First-principles data

In4P3As [Cm] (+1% biaxial strain in the (001) plane) was studied in MACE-MPA-0 (machine-learned potential), where its volume equals 28 A^3/atom.
wurtzite zinc oxide [P63mc] (ε_[0001] = +2.4%, uniaxial) was studied in DFT (PBE) (remark: without LO-TO splitting), where its maximum zone-center phonon frequency (no LO-TO splitting) equals 504 cm^-1. Measurements on ZnO (P63mc) find a highest zone-centre phonon of 552 cm⁻¹ (the silent B1 mode, at 10 K, by inelastic neutron scattering, on a single crystal).
Al2PAs [R3m] was studied in GFN1-xTB (tight binding), where its Hill-averaged shear modulus G_H equals 33.57 GPa, its VRH Young's modulus equals 86.62 GPa and its relative energy E_rel (reference: Cc structure) equals 1.55 meV atom⁻¹.
Within r2SCAN meta-GGA, Sr4RuMnO8 [Cmmm] is found to have a magnetization M of 0.1 μB per atom.
Ge2N2O [Cmc21] was studied in MACE-MPA-0 (machine-learned potential), where its ΔH_f equals -0.6 eV atom⁻¹.
cubic tin(II) telluride (+1% (001) biaxial strain) was studied in LAK, where its theoretical VBM–CBM gap equals 0.4 eV. Experimentally, unstrained SnTe (NaCl type, Fm-3m) has a band gap of 0.18 eV (at L).
CdPbSSe [R3m] (lattice fixed to that of CdHgSSe) was studied in DFT (PBE), where its theoretical E_g (direct) equals 1.500 eV.
HgZnSe2 [P3m1] (at 1.5 GPa) was studied in DFT (PBEsol), where its volume equals 25 A^3/atom.
WMoSe2Te2 [P-6m2] (+1.2% (0001) biaxial strain) was studied in PBEsol0, where its theoretical VBM–CBM gap equals 1.7 eV.
Sr2SnTiO6 [P4/mmm] was studied in RPBE, where its ΔH_f equals -2.6 eV atom⁻¹.
Within MACE-MPA-0 (machine-learned potential), Pt3Pd4NiSi8 [Pm] (+1.5% uniaxial strain along [100]) is found to have a total energy per atom referenced to zero strain of 1.771 meV atom⁻¹ and an applied uniaxial stress (σ > 0 for tension) of 2.554 GPa.
Within MACE-MPA-0 (machine-learned potential), ZnIn2Se4 (zinc indium selenide) [Fd-3m] is found to have a relative energy E_rel (reference: I-4 structure) of 56.81 meV atom⁻¹.